At the LDA level, In2Ga2AlAs5 [Cm] shows a volume per atom of 24.2 Å³/atom.
At the PBE+D3(BJ) level, InGaSe2 [R3m] shows a conduction-band effective mass of 0.07 mₑ.
When Si3N4 (Fd-3m) is measured, the band gap is 5.05 eV. At the HSE06 level, γ-trisilicon tetranitride [Fd-3m] shows a computed largest spacing between adjacent energy levels near the Fermi level of 4.750 eV and a computed energy gap between occupied and unoccupied states of 4.750 eV.
At the r²SCAN level, W2NbVO8 [Cmm2] shows a computed band gap of 0.00 eV.
At the r²SCAN level, a (110) slab of NaBi [P4/mmm] (t_film = 14.4 Å) shows a mean distance to the closest neighbouring atom of 3.271 angstrom, a separation of the film's two opposite outermost atomic planes of 12.48 angstrom and a shortest interatomic distance d_min of 3.173 angstrom.
According to PET-MAD-S 1.6 (machine-learned potential), TaWN2 [Imm2] has a volume per atom of 10.4 Å³/atom.
According to r²SCAN, Mn2IrPt [C2/m] (remark: not the ground state; doubtful: it includes the strain energy of another functional's geometry) has a formation enthalpy of -0.22 eV per atom.
According to PET-OMat-S (machine-learned potential), a (10-10) slab of Ta2NbP3 [P-62m] (t_film = 4.9 Å) has a specific surface energy of 2.15 J/m^2.